{"compound": "cubic rhenium trioxide", "system": "under biaxial strain of +2.4% in the (001) plane", "experiment": "unstrained ReO3 (Pm-3m): volume = 13.02 Å³/atom (diffraction)", "method": "rev-vdW-DF2", "cell volume per atom [Å³/atom]": 14.2}
{"compound": "rhombohedral RhRu", "space_group": "R3̄m, No. 166", "method": "r2SCAN meta-GGA", "cell volume per atom [Å³/atom]": 13.6}
{"compound": "hcp cadmium", "system": "at 2 GPa", "experiment": "Cd (P63/mmc) at ambient pressure: volume = 21.59 Å³/atom (diffraction)", "method": "SevenNet-0 (machine-learned potential)", "cell volume per atom [Å³/atom]": 21.9}
{"compound": "L12 Pt₃Y", "space_group": "Pm3̄m, No. 221", "system": "under biaxial strain of -1% in the (001) plane", "experiment": "unstrained Pt3Y (Pm-3m): volume = 16.93 Å³/atom (diffraction)", "method": "DFT (PBE)", "cell volume per atom [Å³/atom]": 17.3}
{"compound": "cubic sodium", "space_group": "Im3̄m, No. 229", "system": "at 6 GPa", "experiment": "Na (Im-3m) at ambient pressure: volume = 39.49 Å³/atom (293 K, diffraction)", "method": "PET-OMAD-S (machine-learned potential)", "cell volume per atom [Å³/atom]": 24.7}
{"compound": "half-Heusler titanium nickel tin", "system": "at 2.5 GPa", "experiment": "TiNiSn (F-43m) at ambient pressure: volume = 17.47 Å³/atom (diffraction)", "method": "MS2", "cell volume per atom [Å³/atom]": 16.6}
{"compound": "rocksalt barium selenide", "system": "at 8 GPa", "experiment": "BaSe (Fm-3m) at ambient pressure: volume = 35.94 Å³/atom (diffraction)", "method": "rev-vdW-DF2", "cell volume per atom [Å³/atom]": 31.0}
{"compound": "rhombohedral CsO₃Cl", "space_group": "R3m, No. 160", "experiment": "volume = 19.67 Å³/atom (298 K, diffraction)", "method": "MACE-MPA-0+D3(BJ) (machine-learned potential)", "cell volume per atom [Å³/atom]": 20.4}
{"compound": "tetragonal B₂NAs", "space_group": "P4̄m2, No. 115", "system": "under biaxial strain of +2% in the (001) plane", "method": "DFT-LDA", "cell volume per atom [Å³/atom]": 9.6}
{"compound": "rocksalt strontium sulfide", "system": "uniaxial strain ε = -1.2% along [111]", "experiment": "unstrained SrS (Fm-3m): volume = 27.27 Å³/atom (diffraction)", "method": "optB88-vdW", "cell volume per atom [Å³/atom]": 27.6}
{"compound": "trigonal MoTiN", "space_group": "P3m1, No. 156", "method": "r2SCAN meta-GGA", "cell volume per atom [Å³/atom]": 12.1}
{"compound": "Be", "space_group": "P63/mmc", "experiment": "volume = 8.11 Å³/atom (diffraction)", "method": "PW91", "cell volume per atom [Å³/atom]": 7.9}